Simulation summary

ordered Ge0.25Si0.75 [R3m, rhombohedral], ε_biax = +0.75% in the (0001) plane | Tersoff (force field) (remark: without LO-TO splitting) | highest zone-center phonon: 508 cm-1 [experiment: Ge0.25Si0.75 (diamond-type random alloy, Fd-3m): highest zone-centre phonon = 502 cm⁻¹ (film, 300 K, Raman scattering)]
ordered In0.5AlGa0.5O3 [R3, rhombohedral], ε_biax = +2% in the (0001) plane | DFT (PBE) (remark: without LO-TO splitting) | highest zone-center phonon: 643 cm-1
Sc5In2N7 [R-3m, rhombohedral] | MACE-MPA-0 (machine-learned potential) (remark: without LO-TO splitting) | highest zone-center phonon: 589 cm-1
anti-CdCl2-type Cs2O [R-3m], +2.4% biaxial strain in the (0001) plane, other dimensions held | DFT-LDA (remark: without LO-TO splitting) | highest zone-center phonon: 308 cm-1
Hf2ZrS6 [P-3m1], +1.5% uniaxial strain along [1-100] | r2SCAN+D3(BJ) (remark: without LO-TO splitting) | highest zone-center phonon: 351 cm-1
ordered AlP0.5As0.25Sb0.25 [Pmm2, orthorhombic], uniaxially strained by +1.5% along [100], zero transverse strain | DFT (PBE) (remark: without LO-TO splitting) | highest zone-center phonon: 383 cm-1
As2Te3 [C2/m], +1.6% uniaxial strain along [100] | PBE+D3(BJ) (remark: without LO-TO splitting) | highest zone-center phonon: 192 cm-1 [experiment: unstrained As2Te3 (alpha, monoclinic, C2/m): highest zone-centre phonon = 200 cm⁻¹ (powder, 300 K, Raman spectroscopy)]
SnTi2O6 [C222, orthorhombic], in the unit cell of GeTi2O6 | DFT (PBE) (remark: without LO-TO splitting) | highest zone-center phonon: 1020 cm-1
GaAlNP [P3m1, trigonal], ε_biax = +1.6% in the (0001) plane | DFT-LDA (remark: without LO-TO splitting) | highest zone-center phonon: 704 cm-1
ordered Ge0.2Si0.8C [P3m1, trigonal] | PET-OMAD-S (machine-learned potential) (remark: without LO-TO splitting) | highest zone-center phonon: 893 cm-1
Nb4VN5 [I4/m, tetragonal] | SevenNet-l3i5 (machine-learned potential) (remark: without LO-TO splitting) | highest zone-center phonon: 559 cm-1
LiPdGa2 [Fm-3m], at 5 GPa | DFT (PBEsol) (remark: without LO-TO splitting) | highest zone-center phonon: 384 cm-1
EuSrVO4 [I4mm, tetragonal] | PET-OMat-S (machine-learned potential) (remark: without LO-TO splitting) | highest zone-center phonon: 575 cm-1
Pb2ScTaO6 [P4/mmm, tetragonal] | MACE-MPA-0 (machine-learned potential) (remark: without LO-TO splitting) | highest zone-center phonon: 734 cm-1 [experiment: Pb2ScTaO6 (Fm-3m): highest zone-centre phonon = 823 cm⁻¹ (single crystal, Raman scattering)]
YbSi [Cmcm, orthorhombic], uniaxially strained by -0.8% along [100] | DFT (PBEsol) (remark: without LO-TO splitting) | highest zone-center phonon: 394 cm-1
ordered CuIn0.5Ga0.5O2 [P-3m1, trigonal] | MACE-MPA-0 (machine-learned potential) (remark: without LO-TO splitting) | highest zone-center phonon: 658 cm-1
ε-InSe [P-6m2], -2.4% biaxial strain in the (0001) plane, other dimensions held | PET-OMAD-S+D3(BJ) (machine-learned potential) (remark: without LO-TO splitting) | highest zone-center phonon: 243 cm-1 [experiment: unstrained InSe (P-6m2): highest zone-centre phonon = 226 cm⁻¹ (Raman scattering)]
PbTi2NbO6 [P4/mmm, tetragonal] | MACE-MPA-0 (machine-learned potential) (remark: without LO-TO splitting) | highest zone-center phonon: 765 cm-1
LaMn4Ga8 [I4/mmm, tetragonal] | PET-OMat-S (machine-learned potential) (remark: without LO-TO splitting) | highest zone-center phonon: 257 cm-1
Au3CuSn4 [P2/m, monoclinic] | PET-OMat-S (machine-learned potential) (remark: without LO-TO splitting) | highest zone-center phonon: 182 cm-1
Mn3AlC [Pm-3m, cubic] | DFT (PBEsol) (remark: doubtful; without LO-TO splitting) | highest zone-center phonon: 760 cm-1
rocksalt SrTe [Fm-3m, cubic], ε_biax = +1.6% in the (001) plane | r2SCAN meta-GGA (remark: without LO-TO splitting) | highest zone-center phonon: 122 cm-1
ordered PbS0.4Se0.4Te0.2 [R-3m, rhombohedral] | PET-OMat-S (machine-learned potential) (remark: without LO-TO splitting) | highest zone-center phonon: 211 cm-1
Ti3Cu [Pm-3n, cubic] | PET-OMat-S (machine-learned potential) (remark: without LO-TO splitting) | highest zone-center phonon: 293 cm-1
ordered In0.5Ga0.5N [P-4m2, tetragonal], uniaxially strained by +4.5% along [001], zero transverse strain | SevenNet-l3i5 (machine-learned potential) (remark: without LO-TO splitting) | highest zone-center phonon: 567 cm-1
ordered Cd0.5Hg0.5Te [P3m1, trigonal], ε_biax = +1% in the (0001) plane | Stillinger-Weber (force field) (remark: without LO-TO splitting) | highest zone-center phonon: 196 cm-1
B1 HfC | SCAN (remark: without LO-TO splitting) | highest zone-center phonon: 421 cm-1
TaSiC2 [R3m, rhombohedral] | PET-OMAD-S (machine-learned potential) (remark: without LO-TO splitting) | highest zone-center phonon: 751 cm-1
ilmenite-type ZnTiO3 [R-3] | DFT (PBEsol) (remark: without LO-TO splitting) | highest zone-center phonon: 687 cm-1
cubic CsO4Cl, ε_biax = +2.4% in the (001) plane | DFT (PBE) (remark: without LO-TO splitting) | highest zone-center phonon: 1012 cm-1
Mg4SnSiO8 [F-43m], -1.5% biaxial strain in the (001) plane | DFT (PBE) (remark: without LO-TO splitting) | highest zone-center phonon: 772 cm-1
Ti3CuAl2 [P2/m, monoclinic] | MACE-MPA-0 (machine-learned potential) (remark: without LO-TO splitting) | highest zone-center phonon: 316 cm-1